First-principles data

| formula | space group | case | theory | remark | result | lab value |
|---|---|---|---|---|---|---|
| Ti2MoAl | P42/mmc | - | HSE | - | volume 16 Å³ per atom | - |
| barium disulfide | No. 140 | - | GGA-PBEsol | - | volume 27 Å³ per atom | BaS2 (C2/c): volume = 29.04 Å³/atom (diffraction) |
| BaMgAsF | P4/nmm | - | DFT-LDA | - | volume 22 Å³ per atom | - |
| Na7LiTe4 | P-43m | - | DSH | - | computed band gap 3.7 eV | - |
| antifluorite dimagnesium silicide | - | +2% biaxial strain in the (001) plane | r²SCAN | - | computed band gap 0.3 eV | unstrained Mg2Si (cubic, Fm-3m): band gap = 0.77 eV |
| La2ZrScGe2 | No. 71 | - | r²SCAN | without LO-TO splitting | top optical phonon 234 cm⁻¹ | - |
| LaTlO3 | P63/mmc | - | GAM | doubtful: it includes the strain energy of another functional's geometry | energy of formation -1.8 eV per atom | - |
| HfTaSi2C4 | No. 156 | - | MACE-MPA-0 (machine-learned potential) | without LO-TO splitting | top optical phonon 659 cm⁻¹ | - |
| tin(IV) oxide | No. 61 | +1% biaxial strain in the (001) plane | HSE | without LO-TO splitting | top optical phonon 734 cm⁻¹ | unstrained SnO2 (rutile, P42/mnm): highest zone-centre phonon = 779.5 cm⁻¹ (powder, 80 K, Raman spectroscopy) |
| Pb2Sb2O7 | C2/m | - | GGA-PBEsol | - | shear modulus (Hill average) 10.26 GPa; Young's modulus (Hill average) 29.55 GPa; Poisson's ratio (Hill average) 0.440; longitudinal speed of sound in a polycrystal 3.875 km/s; transverse speed of sound in a polycrystal 1.272 km/s | - |
| PbMgSnHgTe4 | No. 10 | - | r²SCAN | doubtful: the cell and its end members may not have kept one structure | energy of mixing from PbSn2HgTe4 and PbMg2HgTe4 in the P2/m structure 17.24 meV/atom | - |
| Hf3NbPdIn | Pm | - | r²SCAN | - | volume 20 Å³ per atom | - |
| nickel disilicide | No. 225 | +1% biaxial strain in the (001) plane | GFN1-xTB (tight binding) | - | energy relative to the unstrained cell -0.251 meV/atom; mean in-plane stress, positive in tension -0.068 GPa | - |
| Al5P2As3 | I-4m2 | -2% biaxial strain in the (110) plane | GGA-PBEsol | - | lowest optical phonon at the zone centre (negative if imaginary) 73.55 cm⁻¹ | - |
| TiSnPtS6 | No. 146 | at 8 GPa | r²SCAN+D3(BJ) | doubtful: the gap is so narrow that the bands may be crossed or inverted | computed smallest direct gap 0.406 eV | - |
| Pt9CdIn2 | No. 164 | - | PET-OMAD-S (machine-learned potential) | - | volume 16 Å³ per atom | - |
| Ti4NiCu3 | No. 99 | - | SevenNet-0 (machine-learned potential) | - | energy of formation -0.2 eV per atom | - |
| manganese diboride | No. 65 | - | r²SCAN | not the ground state | lattice constant a 2.987 Å; lattice constant b 5.176 Å; lattice constant c 3.083 Å; density 5.335 g/cm³; mean distance to the nearest neighbour 1.921 Å; mean distance from Mn to its 12 nearest neighbours 2.313 Å | MnB2 (P6/mmm): density = 5.3 g/cm³ |
| Mo | Im-3m | -1.5% uniaxial strain along [001] | r²SCAN | - | density 10.27 g/cm³; mean distance to the nearest neighbour 2.722 Å; shortest distance from Mo to its first shell of neighbours 2.722 Å; longest distance from Mo to its first shell of neighbours 2.722 Å; mean transverse strain 0.375 % | unstrained Mo (cubic, Im-3m): density = 10.2 g/cm³ |
| M-YTaO4 | C2/c | - | r²SCAN | - | lattice constant a 6.995 Å; lattice constant b 10.97 Å; lattice constant c 5.066 Å; density 7.513 g/cm³; mean distance to the nearest neighbour 1.965 Å; β of the conventional cell 130.6 ° | b = 10.931 Å (powder X-ray diffraction, on the paper's own axes); YTaO4 (phase not stated): density = 7.5 g/cm³ (Nb-activated phosphor) |
| strontium thioaluminate | No. 97 | - | LMBJ | - | hole mass (harmonic mean over directions) 1.681 m_e | - |
| W3Mo2Ru | No. 123 | - | MS0 | - | computed band gap 0.0 eV | - |
| W4AlGe | No. 97 | - | WC | - | density of states within about 0.2 eV of the Fermi level 0.630 states/eV per atom | - |
| Mg2Cd2HgSeTe4 | Cm | - | GGA-PBEsol | - | volume 33 Å³ per atom | - |